Simulation summary

Within r2SCAN+U, Fe3GaO6 [Pna21] is found to have a largest atomic moment of 3.91 μB, a magnetisation of 0.55 T and a lead of parallel spins over the best other order of -172 meV per magnetic atom.

Ba2PdHfO6 (barium palladium hafnium oxide) [Fm-3m, cubic] was studied in r2SCAN, where its magnetic moment equals 0.0 μB/atom.

Within r2SCAN, Ba3CaGeN4 [Cc, monoclinic] is found to have a formation energy of -0.8 eV/atom.

Within r2SCAN+rVV10, Ta3Ni4WTe4 (tantalum nickel tungsten telluride) [P2/m, monoclinic] is found to have a volume of 19 Å³/atom.

Cu2MgO3 (copper magnesium oxide) [Pmmn, orthorhombic] was studied in r2SCAN+U, where its volume equals 10 Å³/atom. Experimentally, Cu2MgO3 (Pmmn) has a volume of 9.94 Å³/atom (diffraction).

Within r2SCAN+U+rVV10, (H3O)Fe2O(AsF6)4F [Pmn21] is found to have a formation energy of -2.2 eV/atom.

Within r2SCAN+rVV10, Au2IrWSe6 (gold iridium tungsten selenide) [P2_1/m, monoclinic] is found to have a volume of 22 Å³/atom.

Within r2SCAN+rVV10, Re(NH3)2O(OH)2 [P1] is found to have a volume of 7 Å³/atom.

Within HISS, La12Cu5AlSi3S28 [P1, triclinic] is found to have a calculated band gap by HISS of 3.16 eV.

Within G₀W₀@r2SCAN, β-mercuric chromate is found to have a calculated band gap by G0W0 of 2.98 eV.

Within r2SCAN, a (111) slab of TaV5C3 (tantalum vanadium carbide) [C2/m, monoclinic] is found to have a work function of 4.3 eV.

AgNiPS4 [P2_1/m, monoclinic] was studied in r2SCAN+rVV10, where its largest atomic moment equals 1.40 μB, its magnetisation equals 0.00 T and its lead of parallel spins over the best other order equals -20.5 meV per magnetic atom.

Within r2SCAN, CoRu3 [P-6m2] is found to have a volume of 13 Å³/atom.

Sb2B3N3TeBr [P321, trigonal] was studied in HSE06, where its calculated least direct gap equals 1.02 eV and its calculated band gap with spin-orbit coupling equals 0.74 eV.

A (100) slab of Mn5ZnN2 (manganese zinc nitride) [Cmmm, orthorhombic] was studied in r2SCAN, where its surface energy equals 1.1 J/m2.

The (001) surface of AgHg2InTe4 [P-42m] was studied in r2SCAN, where its surface energy equals 0.1 J/m2.

Within r2SCAN+DMFT at 600 K with a fixed double counting, inverse Heusler Fe2CoGe is found to have a magnetic ions' share of the states at the poorer edge of the gap by DMFT, taken as 0 if there is no gap or a wide band sets it of 0.00 % and a mean lasting moment of the Fe atoms by DMFT of 1.72 μB.

FeOs4AlB2 [P-6m2] was studied in r2SCAN, where its volume equals 12 Å³/atom.

Sr2ZnCoO4 (strontium zinc cobalt oxide) [Pmc2_1, orthorhombic] was studied in r2SCAN+U, where its volume equals 14 Å³/atom.

Li3Mg6Sb3N2 [P-3m1] was studied in r2SCAN+rVV10, where its volume equals 18 Å³/atom.

RuV2O6 (ruthenium vanadium oxide) [P2_1/c, monoclinic] was studied in r2SCAN+U+rVV10, where its magnetic moment equals 0.2 μB/atom.

Ba5SrNd2Fe4O15 [Cc] was studied in r2SCAN+U+rVV10 (remark: 4f moments left out; the magnetic order is undecided), where its magnetic moment equals 0.4 μB/atom.

CaCoC [P42/mmc] was studied in a learned potential, on a structure that the potential relaxed and DFT didn't, where its volume by a learned potential, on a structure that it relaxed and DFT didn't equals 15.87 Å³ per atom, its formation energy by a learned potential, on a structure that it relaxed and DFT didn't equals 0.147 eV per atom and its energy above rivals by a learned potential, on a structure that it relaxed and DFT didn't equals 279 meV per atom.

Within r2SCAN, Cd5Mn2Fe8Ga6S28 [I-42m, tetragonal] is found to have a bulk modulus of 40 GPa.